We ran revPBE+D3 on L12-ordered CoPt3 and found that its shear modulus (isotropic average) is 113 GPa, its isotropic Young's modulus is 297 GPa, its polycrystalline Poisson's ratio ν is 0.314, its elastic constant C11 is 374 GPa, its elastic constant C12 is 211 GPa and its elastic constant C13 is 211 GPa. When CoPt3 (Pm-3m) is measured, the C11 is 297 GPa (L12 ordered (Cu3Au type), single crystal, 300 K, inelastic neutron scattering). When TiP-type molybdenum monocarbide is calculated with rev-vdW-DF2, the shear modulus (isotropic average) is 141 GPa, the isotropic Young's modulus is 371 GPa, the polycrystalline Poisson's ratio ν is 0.319, the elastic constant C11 is 520 GPa, the elastic constant C12 is 164 GPa and the elastic constant C13 is 316 GPa. Experimentally, MoC (phase not stated) has a Poisson's ratio of 0.2038 (298 K, sample density 7.60 g/cm3, not fully dense).